Simulation summary

According to PBEsol+D3(BJ), beryllium sulphide in No. 164 (biaxially strained by -3% in the (0001) plane, cell otherwise fixed) (remark: without LO-TO splitting) has a top zone-centre optical mode of 667 cm-1. According to r2SCAN, InGaAl3P5 in R3m has a formation energy from the elements of -0.6 eV atom⁻¹. According to HSE06, Mo3W5 in C2 (on the lattice of Nb3W5) has a D(E) averaged from about 0.2 eV below to about 0.2 eV above E_F of 0.350 states/eV per atom. According to PBEsol, the V-Pd-Ni compound VPdNi in No. 187 (remark: without LO-TO splitting) has a top zone-centre optical mode of 275 cm-1. According to SevenNet-0 (machine-learned potential), the Hf-Ti-Nb-Pd compound HfTiNbPd in No. 99 (remark: doubtful: it relaxed to a cell whose proportions differ from the given one's by over 8%) has a formation energy from the elements of -0.4 eV atom⁻¹. According to AM05, the Ir-Pt-Al compound IrPt2Al2 in No. 12 has a D(E) averaged from about 0.4 eV below to about 0.4 eV above E_F of 0.240 states/eV per atom. At the PBEsol level, the Ti-Nb-Ru-Al compound TiNbRu4Al2 in No. 123 shows a formation energy from the elements of -0.7 eV atom⁻¹. At the r²SCAN+SOC level, L12 HfIr3 shows a D(E) averaged from about 0.2 eV below to about 0.2 eV above E_F of 0.664 states/eV per atom. According to r2SCAN, BaO in F-43m has a static dielectric constant κ of 9. In experiments on BaO (Fm-3m), the static permittivity is 34 (298 K). At the r²SCAN+SOC level, TiMoCSi in No. 25 shows a D(E) averaged from about 0.2 eV below to about 0.2 eV above E_F of 0.486 states/eV per atom. At the PBEsol level, AuSnSb (gold tin antimonide) in No. 156 (under 3 GPa pressure) shows a mean atomic volume of 23 Å³ per atom. At the mTASK level, Cd3Nb2O8 in C2/m (remark: doubtful) shows an electron band mass of 2.10 m_e. At the r2SCAN level, strontium pyrovanadate in No. 12 shows a static dielectric constant κ of 8. At the MACE-MPA-0 (machine-learned potential) level, Ti3C (titanium carbide) in No. 167 (lattice parameters set to Ti3O values) (remark: without LO-TO splitting) shows a top zone-centre optical mode of 584 cm-1. According to r2SCAN, lead hafnate in No. 160 (-2.25% (0001) biaxial strain) has a calculated minimum direct energy gap of 3.468 eV. Experimentally, unstrained PbHfO3 (perovskite, Pbam) has a band gap of 3.4 eV (optical measurement). At the HSE06+D3(BJ) level, F in P21/c shows a lowest zone-center optical phonon frequency (negative if imaginary) of 27.43 cm-1. At the PET-OMat-S (machine-learned potential) level, 4H-zinc sulphide (under uniaxial strain of +1.2% in the [11-20] direction) shows an energy difference ΔE with respect to the unstrained lattice of 0.859 meV/atom and a uniaxial stress σ (positive in tension) of 1.122 GPa. At the PBEsol level, CsTlIn2Br4 (cesium thallium indium bromide) in No. 10 shows a bulk modulus B_0 of 19 GPa. According to BEEF-vdW, the Sc-Cd compound ScCd2 in No. 191 has a formation energy from the elements of -0.2 eV atom⁻¹. At the r2SCAN level, PbSi3 (lead silicide) in No. 156 shows a D(E) averaged from about 0.2 eV below to about 0.2 eV above E_F of 0.135 states/eV per atom. According to LDA, Ba2CdO3 (barium cadmium oxide) in No. 164 has a calculated bandgap energy of 1.7 eV. At the rev-vdW-DF2 level, PdTe2 in P-3m1 (+1% uniaxial strain along [11-20]) (remark: without LO-TO splitting) shows a top zone-centre optical mode of 178 cm-1. According to HSE06, the W-Ru-Al compound WRu4Al3 in No. 139 (under uniaxial strain of -1.5% in the [100] direction) has a lowest zone-center optical phonon frequency (negative if imaginary) of 144.5 cm-1. At the rVV10 level, ZrPtSe3Te in No. 156 shows a D(E) averaged from about 0.2 eV below to about 0.2 eV above E_F of 0.221 states/eV per atom.